ordered GaTe0.5S0.5 in P4/mmm, No. 123, under 2 GPa by LDA → average DOS within approximately ±0.2 eV of the Fermi level 0.345 states/eV per atom, avg. Fermi velocity v_F 8.982 10⁵ m/s
c-Zr3N4 in I-43d, No. 220 by HSE06@PBE → calculated bandgap 1.82 eV; vs measured: band gap = 1.6 eV (cubic Th3P4 type, direct; spectroscopy combined with theory, soft X-ray spectroscopy)
Cr2CN in Pmma, No. 51 by OFR2 → V/N 8.1 Å3/atom
Ta3Nb3W4Mo4 in Cmmm by GGA-PBEsol → average DOS within approximately ±0.4 eV of the Fermi level 0.622 states/eV per atom
TiScBr6 in R-3 by GGA-PBEsol → V/N 26.9 Å3/atom
C2H6Br5SeTa in Cmc21, No. 36, under 2 GPa by r2SCAN+rVV10+SOC → calculated E_g^dir 1.983 eV
AgInTe2 in Amm2, No. 38 by r²SCAN → V/N 34.3 Å3/atom; vs measured: AgInTe2 (I-42d): volume = 33.02 Å³/atom (diffraction)
Ba6NiZn in P-31c, No. 163 by PET-OMat-S (machine-learned potential) → C44 4.57 GPa, Poisson's ratio from the Hill-averaged bulk and shear moduli 0.299, longitudinal acoustic velocity (polycrystalline average) 2.125 km/s, transverse sound velocity v_t of the polycrystalline aggregate 1.138 km/s, Debye temperature from elastic wave velocities 101.6 K